Cu2CdCl4 in P-42m by r2SCAN (remark: doubtful) -> static k value 7
Y$_{4}$PNS$_{2}$ in P2/m by LAK -> density of electronic states g(E) within roughly 0.2 eV on either side of the Fermi level 0.286 states/eV per atom
Mo$_{2}$SSe$_{2}$Te in R3m, +2.4% isotropic strain within the (0001) plane by MACE-MPA-0+D3(BJ) (machine-learned potential) (remark: without LO-TO splitting) -> highest Γ-point phonon frequency 386 cm-1
hexagonal diamond elemental silicon, -1% isotropic strain within the (11$\bar{2}$0) plane by r2SCAN -> atomic volume 20 Å³/atom [experimental value: unstrained Si (Fd-3m): volume = 20.02 Å³/atom (298 K, diffraction)]
TaTiW in Imma by vdW-DF3-opt2 -> theoretical bandgap 0.0 eV
Ca3AlO in Pm-3m by vdW-DF-C09 -> formation enthalpy -1.5 eV per atom
LiMgPtAs in F$\bar{4}$3m, at the lattice parameters of LiMgPtSb by PET-MAD-S 1.6 (machine-learned potential) -> min. optical phonon freq. at Γ (imag. as negative) -51.56 cm-1
SrCaAuAs in F$\bar{4}$3m by TASK -> hole effective mass (harmonic mean over directions) 0.172 m₀
LuPd$_{2}$Ag in C2/m by r2SCAN+SOC -> density of electronic states g(E) within roughly 0.4 eV on either side of the Fermi level 0.355 states/eV per atom
bismuth tungsten oxide (Bi$_{2}$WO$_{6}$) in Aea2, -0.75% strain applied along the [010] axis by PBEsol (remark: without LO-TO splitting) -> highest Γ-point phonon frequency 970 cm-1 [experimental value: unstrained Bi2WO6 (orthorhombic Aurivillius, Pca21): highest zone-centre phonon = 816 cm⁻¹ (powder, 300 K, Raman)]
BaSrAl$_{3}$GaO$_{8}$ in P3 by rMS-RPBEl -> theoretical bandgap 4.4 eV
MgLi$_{5}$ in P$\bar{6}$2m by PBEsol -> D$_{calc}$ 0.814 g/cm³, average distance from each atom to its closest neighbor 3.041 Å, a-axis length 5.271 Å, cell length c 5.004 Å, mean Li-site bond distance (CN = 12) 3.050 Å
PdCu$_{2}$In in P4/mmm by vdW-DF3-opt1 -> formation enthalpy -0.2 eV per atom
NaCl-type calcium monotelluride by TM -> atomic volume 32 Å³/atom [experimental value: volume = 31.93 Å³/atom (diffraction)]
Pb$_{2}$Si$_{3}$C$_{4}$Ge in I$\bar{4}$m2 by HSE06 -> min. optical phonon freq. at Γ (imag. as negative) 72.24 cm-1
NbAu in Pmma by r2SCAN -> min. optical phonon freq. at Γ (imag. as negative) 71.06 cm-1